[HSE06@PBE] alpha-Si3N4 (P31c), +2.4% uniaxial strain along [0001], other dimensions held: calculated E_g^dir = 6.238 eV [lab value: unstrained Si3N4 (P31c): optical gap 5.6 eV (powder, diffuse reflectance edge)]
[rev-vdW-DF2] trigonal Ge₂Y₂Te₅ (P-3m1): calculated E_g^dir = 0.928 eV
[PBEsol0] cubic titanium orthosilicate (F-43m): calculated E_g^dir = 6.777 eV
[hybrid DFT (HSE06)] trigonal Al₂AsP (P3m1): calculated E_g^dir = 2.642 eV
[hybrid DFT (HSE06)] tetragonal MgSn₃Zn₂O₆ (P4mm), lattice parameters set to CdSn₃Zn₂O₆ values: calculated E_g^dir = 1.514 eV
[HSEsol] Cu2O (Pn-3m), -1.5% uniaxial strain along [001]: calculated E_g^dir = 1.866 eV [lab value: unstrained Cu2O (Pn-3m): band gap 2.1 eV (direct)]
[mBJ] orthorhombic CaZn₃S₄ (Amm2): calculated E_g^dir = 3.606 eV
[DFT-LDA] Al2BiAs (P-4m2) (remark: doubtful: the gap is so narrow that the bands may be crossed or inverted): calculated E_g^dir = 0.039 eV